Calculated properties

formula & space group & system & method & remark & result & observed \\
\hline
1T'-molybdenum ditelluride & - & -0.8% equibiaxial strain in (001) & PBE+D3(BJ) & - & computed E$_{gap}$ 0.00 eV & MoTe2 (P21/m): band gap 0.01 eV (film, 1 layer, Arrhenius fit of resistance near charge neutrality) \\
silver indium telluride (AgInTe$_{2}$) & R$\bar{3}$m & - & LDA & - & computed E$_{gap}$ 0.00 eV & AgInTe2 (chalcopyrite, I-42d): band gap 0.96 eV \\
LiAg$_{3}$ & I4/mmm & - & PBEsol & - & volume 16.0 Å³/atom & - \\
ilmenite CdTiO3 & R-3 & - & PET-OMAD-S (machine-learned potential) & - & volume 11.7 Å³/atom & volume 11.85 Å³/atom (diffraction) \\
Cd$_{6}$S$_{3}$Te$_{2}$Se & P31m & - & revPBE+D3 & - & E$_{f}$ -0.58 eV per atom & - \\
Nb$_{5}$N$_{6}$ & P6$_{3}$/mcm & -2.4% equibiaxial strain in (10$\bar{1}$0) & MACE-MPA-0 (machine-learned potential) & - & total energy per atom referenced to zero strain 21.84 meV/atom; avg. in-plane stress (+ = tension) -13.31 GPa & - \\
Ba2ZrTiO6 & Amm2 & +1% biaxial strain in the (001) plane & PBEsol & - & maximum first-shell bond length around oxygen 2.133 Å; strain along the (001) plane normal -0.651 % & - \\
LiCaGaAs$_{2}$ & P3m1 & -3.6% biaxial strain in (0001), no Poisson relaxation & PBE & - & total energy per atom referenced to zero strain 22.93 meV/atom; avg. in-plane stress (+ = tension) -5.011 GPa & - \\
GaAlN2 & P3m1 & -1% uniaxial strain along [11-20] & PBEsol & without LO-TO splitting & ω$_{max}$(Γ) 703 cm^-1 & - \\
zinc silicate (Zn$_{2}$SiO$_{4}$) & I$\bar{4}$2d & - & LDA & doubtful: it includes the strain energy of another functional's geometry & E$_{f}$ -2.30 eV per atom & Zn2SiO4 (R-3): formation enthalpy -1636.7 kJ/mol (298 K) \\
Pb$_{2}$HfGeN$_{4}$ & Cm & - & GLLB-SC & - & electron effective mass 0.64 m_e & - \\
alpha-zirconium & P6$_{3}$/mmc & - & LDA & - & density of states within about 0.2 eV of the Fermi energy 1.134 states/eV per atom & - \\
Sn$_{5}$Ge$_{3}$Si$_{4}$ & P3m1 & - & GFN1-xTB (tight binding) & without LO-TO splitting & ω$_{max}$(Γ) 489 cm^-1 & - \\
NaFeAsO$_{4}$ & Pnma & - & PBE & not the ground state & net spin moment 0.57 μB per atom & - \\
ordered Hf$_{0.5}$Zr$_{0.5}$MoC$_{2}$ & C2/m & -0.8% equibiaxial strain in (001) & PBEsol & - & density of states within about 0.2 eV of the Fermi energy 0.331 states/eV per atom; total energy per atom referenced to zero strain 2.868 meV/atom; avg. in-plane stress (+ = tension) -4.680 GPa & - \\
AlGaNAs & Pm & - & PBE & - & computed E$_{gap}$ 0.00 eV & - \\
Si$_{5}$Ge$_{2}$CSn$_{2}$ & Imm2 & at 6 GPa & PBEsol & - & total DOS at the Fermi energy 0.133 states/eV per atom & - \\
wolframite InTaO4 & P2/c & - & LAK & doubtful: it includes the strain energy of another functional's geometry & E$_{f}$ -2.79 eV per atom & - \\
SnS & Fm-3m & on the lattice of PbS & AM05 & - & G$_{Hill}$ 29.13 GPa; VRH Young's modulus 70.78 GPa; elastic stiffness c11 101.1 GPa; elastic stiffness c12 11.53 GPa; elastic stiffness c44 21.70 GPa; ν$_{VRH}$ 0.215 & unstrained SnS (Pnma): shear modulus 23.11 GPa (polycrystal, 97% dense, ultrasonic speeds), Young's modulus 39.6 GPa (ultrasonic pulse echo), Poisson's ratio 0.37 (ultrasonic pulse echo) \\
BaLi$_{2}$SnSe$_{4}$ & I$\bar{4}$2m & - & PET-OMat-S (machine-learned potential) & - & volume 27.9 Å³/atom & - \\
CaH4MgO4 & - & sheet, on the lattice of CaH4CdO4 & optB88-vdW & - & E$_{vac}$ − E$_{VBM}$ 5.06 eV & - \\
CaMn$_{4}$O$_{8}$ & R$\bar{3}$m & +1% equibiaxial strain in (0001) & PW91 & - & density of states within about 0.4 eV of the Fermi energy 0.412 states/eV per atom; spin polarization near the Fermi level -99.48 %; maximum spin magnetic moment on a single atom 2.377 Bohr magnetons & - \\
Ru$_{2}$Cu$_{3}$Al$_{5}$ & P4/mmm & - & SevenNet-l3i5 (machine-learned potential) & without LO-TO splitting & ω$_{max}$(Γ) 410 cm^-1 & - \\
RbLaZr2O6 & Amm2 & on the lattice of KLaZr2O6 & PBE & - & average nearest-neighbour interatomic distance 2.201 Å; average distance from the Rb site to its 20 nearest neighbors 3.291 Å & - \\